Simulation summary

| compound | space group | system | functional | computed minimum vertical band gap [eV] | experiment |
|---|---|---|---|---|---|
| orthorhombic tantala (010) surface | Cmmm | 19.7 Å film | SCAN | 2.314 | bulk Ta2O5 (Amm2): band gap 4.0 eV (powder, diffuse reflectance) |